When Ta2TiHfN4 (P2/m, monoclinic) is calculated with DFT-PBEsol, the Ta-site bond length averaged over the 6 nearest neighbours is 2.194 angstrom.

When CuAu-ordered GaInSb2 (P-4m2, tetragonal) (strained +5.4% in shear between [110] and [001]) is calculated with CHGNet 0.3.0 (machine-learned potential), the lowest q = 0 optical phonon frequency ν_opt (minus sign if imaginary) is 34.60 cm-1.

When MgZn4O5 (I-4m2) is calculated with WC, the hole effective mass (harmonic mean over directions) is 0.633 m_0.

When Al2Cd2Li (P4/nmm, tetragonal) (with the lattice vectors of LiAg2Al2) is calculated with DFT-PBEsol, the average distance from each atom to its closest neighbor is 2.647 angstrom and the mean first-shell distance at the Cd site is 2.748 angstrom.

When SnGe3 (R3m, rhombohedral) (strained +3% in shear between [0001] and [1-100]) is calculated with DFT-r2SCAN, the density of states N(E) averaged over approximately E_F ± 0.2 eV is 0.037 states/eV per atom, the strain energy is 2.725 meV/atom and the shear stress τ is 1.110 GPa.

When HTT CuLa2O4 ((110) biaxial strain, ε = +2.4%) is calculated with PET-MAD-S 1.6 (machine-learned potential), the strain energy is 11.18 meV/atom and the mean in-plane normal stress in the tension-positive convention is 5.395 GPa.

When Pd3Pt3La2 (P-4m2, tetragonal) ((100) biaxial strain, ε = -1%) is calculated with DFT-PBEsol, the V/N is 18.1 A^3/atom.

We ran DFT-PBEsol on GeSiO4 (Cmmm, orthorhombic) (+2% (001) biaxial strain, out-of-plane dimension fixed) and found that its low-frequency dielectric constant is 14.4.

When Cu3Co (P-6m2, hexagonal) is calculated with rSCAN, the density of states N(E) averaged over approximately E_F ± 0.2 eV is 0.494 states/eV per atom, the average electron speed at the Fermi level is 5.539 10⁵ m/s, the degree of spin polarisation around E_F is -37.95 % and the largest on-site spin moment is 1.925 μB.

When TiPt3Si4 (Pm) (at 3 GPa) is calculated with DFT-PBE, the V/N is 15.2 A^3/atom.

We ran DFT-PBE on PtMnTe2 (Pmma, orthorhombic) and found that its density of states N(E) averaged over approximately E_F ± 0.2 eV is 0.703 states/eV per atom, its degree of spin polarisation around E_F is -15.44 % and its largest on-site spin moment is 3.016 μB.

In experiments on unstrained TbAs (Fm-3m), the volume is 24.73 Å³/atom (diffraction). When B1 TbAs (+1% uniaxial strain parallel to [110]) is calculated with MACE-MPA-0 (machine-learned potential), the V/N is 25.2 A^3/atom.

When Mo2SSe2Te (P3m1) (+1.5% biaxial strain in the (0001) plane) is calculated with PBE+D3(BJ), the lowest q = 0 optical phonon frequency ν_opt (minus sign if imaginary) is 31.12 cm-1.

When CoTa2O6 (C2/m) (-1.6% biaxial strain in the (001) plane) is calculated with DFT-PBEsol, the cell parameter a is 9.640 angstrom, the cell parameter along the b axis is 3.693 angstrom, the unit-cell parameter c is 6.561 angstrom, the ρ is 8.076 g/cc, the average distance from each atom to its closest neighbor is 1.876 angstrom and the shortest Ta–neighbor distance in the first coordination shell is 1.825 angstrom.

We ran DFT-PBEsol on AlSc7N8 (Cm, monoclinic) (with the lattice vectors of In7AlN8) (remark: doubtful) and found that its hole effective mass (harmonic mean over directions) is 2.983 m_0.

In the lab, TiMgO3 (R-3) shows a band gap of 3.7 eV (298 K). We ran DFT-r2SCAN on ilmenite TiMgO3 and found that its calculated energy gap is 4.06 eV.

We ran PET-MAD-S 1.6 (machine-learned potential) on Zr2Ge2PI (P4mm, tetragonal) (remark: without LO-TO splitting) and found that its highest-frequency Γ mode without LO–TO splitting is 263 cm-1.

In experiments on TiSrO3 (Pm-3m), the bulk modulus is 176 GPa (tausonite, powder, isothermal, static compression). When cubic perovskite TiSrO3 is calculated with DFT-PBE, the incompressibility is 169 GPa.

In experiments on Al (Fm-3m), the shear modulus is 26 GPa (fcc), the Young's modulus is 70 GPa (bulk), the C11 is 108 GPa (fcc), the C12 is 61 GPa (fcc, single crystal), the C44 is 28 GPa (fcc, single crystal, 300 K, literature measurements) and the Poisson's ratio is 0.33 (>99.5% pure). We ran CHGNet 0.3.0 (machine-learned potential) on Al (Fm-3m) and found that its G_Hill is 9.39 GPa, its VRH Young's modulus is 26.55 GPa, its single-crystal elastic constant C11 is 60.55 GPa, its single-crystal elastic constant C12 is 46.57 GPa, its single-crystal elastic constant C44 is 11.44 GPa and its Hill-averaged Poisson ratio is 0.414.

When TiAsCl (P3m1, trigonal) ((0001) biaxial strain, ε = +1%) is calculated with GW (G0W0@PBE), the calculated E_g (direct) is 1.441 eV.

When Ni3Cu3Sn2 (Pm) (-1% uniaxial strain along [100]) is calculated with DFT-PBE, the V/N is 13.7 A^3/atom.

We ran DFT-PBE on OsK2Cl5Br (I4mm, tetragonal) (+3% (001) biaxial strain, out-of-plane dimension fixed) and found that its calculated energy gap is 0.00 eV.

We ran DFT-PBEsol on Zn2MgO3 (P3m1, trigonal) and found that its cell parameter a is 3.231 angstrom, its unit-cell parameter c is 7.868 angstrom, its ρ is 4.741 g/cc and its average distance from each atom to its closest neighbor is 1.970 angstrom.

When CoCuAl2 (P4/mmm) (+1.5% uniaxial strain along [100]) is calculated with DFT-r2SCAN, the calculated energy gap is 0.00 eV.

We ran rev-vdW-DF2 on RuWO4 (Cmmm, orthorhombic) ((010) biaxial strain, ε = -2%) and found that its density of states N(E) averaged over approximately E_F ± 0.2 eV is 0.432 states/eV per atom.

When Hf2Ba2P3Cl3 (P-6m2, hexagonal) is calculated with DFT-PBE, the density of states N(E) averaged over approximately E_F ± 0.2 eV is 0.226 states/eV per atom.

When SrKI3 (P4/mbm, tetragonal) is calculated with DFT-PBE (remark: doubtful), the hole effective mass (harmonic mean over directions) is 1.035 m_0.

When NbTaAsP (Imm2, orthorhombic) ((001) biaxial strain, ε = -1%) is calculated with DFT-PBEsol, the density of states N(E) averaged over approximately E_F ± 0.2 eV is 0.166 states/eV per atom.

We ran DFT-PBEsol on Zn4Hg4S5Se3 (Cm, monoclinic) (+1% uniaxial strain parallel to [100]) and found that its cell parameter a is 15.20 angstrom, its cell parameter along the b axis is 4.012 angstrom, its unit-cell parameter c is 14.03 angstrom, its ρ is 6.466 g/cc, its average distance from each atom to its closest neighbor is 2.403 angstrom and its shortest Hg–neighbor distance in the first coordination shell is 2.526 angstrom.

When ZnSnSeTe (P4/mmm, tetragonal) is calculated with DFT (LDA) (remark: without LO-TO splitting), the highest-frequency Γ mode without LO–TO splitting is 130 cm-1.

As measured, TiBaO3 (P4mm) has a band gap of 3.3 eV (n-type). We ran GW (G0W0@LDA) on orthorhombic TiBaO3 (external pressure of 6 GPa) and found that its calculated energy gap is 3.71 eV.

When TiSn2GeS4Se4 (C2, monoclinic) is calculated with DFT-PBEsol, the calculated E_g (direct) is 0.906 eV.